Computed values

Compound & Symmetry & System & Functional & Remark & Result & measured \\
\hline
YZrF$_{6}$ & Fm-3m & [110] axis strained uniaxially by +1.5% & LDA & - & N(E) within ~0.2 eV of E$_{F}$ 0.871 states/eV per atom & - \\
wurtzite CdTe & P6$_{3}$mc & [0001] axis strained uniaxially by +1% & HSE06 & - & mean transverse strain ε$_{trans}$ -0.277 % & - \\
zinc-blende AlAs & F-43m & +0.5% biaxial strain in the (111) plane & TASK & - & calculated minimum direct energy gap 3.626 eV & unstrained AlAs (F-43m): smallest direct gap = 3.1 eV (0 K, at zone centre) \\
Zr2NiIn & P4/mmm & - & PET-OMat-S (machine-learned potential) & - & formation energy per atom -0.32 eV per atom & - \\
InSbGeTe$_{4}$ & R3m & - & rVV10 & without LO-TO splitting & maximum zone-center phonon frequency (no LO-TO splitting) 157 cm⁻¹ & - \\
PtRuAl$_{2}$ & Fm-3m & - & GAM & - & N(E) within ~0.2 eV of E$_{F}$ 0.323 states/eV per atom; Fermi velocity averaged over the Fermi surface 4.556 10⁵ m/s & - \\
ZnMg$_{3}$S$_{3}$Se & R3m & - & r2SCAN & - & lowest zone-centre optic mode frequency (negative when imaginary) 44.53 cm⁻¹; mean high-frequency relative permittivity 4.288; direction-averaged n(0) 2.071; n$_{e}$ − n$_{o}$ -0.027 & - \\
B1 InAs & - & - & PET-MAD-S 1.6 (machine-learned potential) & - & cell volume per atom 23.0 Å³ per atom & InAs (F-43m): volume = 27.79 Å³/atom (diffraction) \\
AgSnGaF$_{6}$ & P312 & in the unit cell of NaSnGaF$_{6}$ & HSE06 & - & calculated band gap 3.98 eV & - \\
AsSeCl & P3m1 & - & HSE06+D3(BJ) & - & calculated band gap 1.65 eV & - \\
LaYInGe & Amm2 & - & HSE06 & - & N(E) within ~0.4 eV of E$_{F}$ 0.581 states/eV per atom & - \\
TaTiCo6 & P4/mmm & - & PBEsol & - & N(E) within ~0.2 eV of E$_{F}$ 1.156 states/eV per atom; G$_{H}$ 138.7 GPa; Young's modulus (Voigt–Reuss–Hill average) 352.6 GPa; elastic constant C$_{11}$ 379.6 GPa; elastic constant C$_{12}$ 197.2 GPa; elastic constant C$_{13}$ 197.1 GPa & - \\